Calculated properties

- carbon in Fd3̄m: PET-MAD-S 1.6 (machine-learned potential) V/N 6 Å3/atom; vs measured: volume = 5.67 Å³/atom (diffraction)
- niobium monocarbide in P6₃/mmc: vdW-DF2 V/N 14 Å3/atom; vs measured: NbC (Fm-3m): volume = 11.16 Å³/atom (diffraction)
- STO in Amm2, +1% biaxial strain in the (010) plane: MACE-MPA-0 (machine-learned potential) V/N 13 Å3/atom; vs measured: unstrained SrTiO3 (Pm-3m): volume = 11.85 Å³/atom (diffraction)
- ordered CdS₀.₂Te₀.₈ in I4/mmm: vdW-DF-C09 V/N 26 Å3/atom
- rubidium graphite in P6/mmm, -3% biaxial strain in the (0001) plane: PBE (remark: doubtful) V/N 14 Å3/atom
- Ta₂WMo₂ in Fmmm, +1.5% biaxial strain in the (001) plane: EAM (force field) V/N 17 Å3/atom
- ordered In₀.₅Al₀.₅As in R3m, at 8 GPa: LDA V/N 22 Å3/atom
- silver arsenide in Pmm2, -2% biaxial strain in the (001) plane: optB86b-vdW V/N 18 Å3/atom
- Al6ScInN8 in R-3m: PBE V/N 9 Å3/atom
- AlB₂N₂P in Cm, -1% biaxial strain in the (001) plane: r²SCAN+D3(BJ) V/N 11 Å3/atom
- HgCdZnTe₃ in P3m1: PBE V/N 34 Å3/atom
- ordered HgSe₀.₅Te₀.₅ in R3m: Stillinger-Weber (force field) V/N 31 Å3/atom
- Cd4S3Se in P3m1: r²SCAN+D3(BJ)-ATM V/N 26 Å3/atom
- Mg₂CdZnO₄ in Cm: PET-OMat-S (machine-learned potential) V/N 13 Å3/atom
- TiSi₂N₄ in I4̄2d: PBE V/N 11 Å3/atom
- ordered WSe₁.₂₅Te₀.₇₅ in Pm: PET-OMat-S+D3(BJ) (machine-learned potential) V/N 22 Å3/atom